cubic Br3CsPb [Pm-3m, no. 221]
functional: r2SCAN+rVV10
mean atomic volume: 41 Å^3/atom
measured: volume 40.45 Å³/atom (diffraction)

BeCaGe [P-6m2, no. 187]
functional: DFT (r2SCAN)
density: 3.46 g cm⁻³
signed distance to the hull of all other phases (positive above): 34 meV/atom
atomization energy per atom: 3.73 eV per atom
electronic density of states at the Fermi level N(EF): 0.34 per eV per atom

H2Hf2Pd [I4/mmm, no. 139]
functional: isotropic Eliashberg theory in PBEsol
superconducting transition temperature from isotropic Eliashberg theory: 4.6 K

Au2TiAl [Fm-3m]
functional: PBEsol, quasi-harmonic to first order
average linear thermal expansion coefficient from 300 to 1000 K calculated with PBEsol: 14.8 ppm/°C
average linear thermal expansion coefficient at 300 K (PBEsol): 14.3 ppm/°C
GGA-PBEsol mean Grüneisen coefficient at 300 K: 2.68

Cs2TlAlF6 [Fm-3m]
functional: DFT (r2SCAN)
density: 5.49 g cm⁻³
signed distance to the hull of all other phases (positive above): -24 meV/atom
atomization energy per atom: 4.44 eV per atom

Li2O3Pb [C2/c, no. 15]
functional: hybrid DFT (HSE06)
clamped-ion dielectric permittivity ε(∞): 4.36
min ω_opt(Γ): 70 cm⁻¹
highest Γ-point phonon frequency including LO–TO splitting: 710 cm⁻¹

AsNaZn [P4/nmm, no. 129]
functional: DFT (r2SCAN)
density: 4.48 g cm⁻³
signed distance to the hull of all other phases (positive above): -94 meV/atom
atomization energy per atom: 2.35 eV per atom

GeNNb3 [Cmcm, no. 63]
functional: DFT (r2SCAN)
magnetic moment: 0.0 μB/atom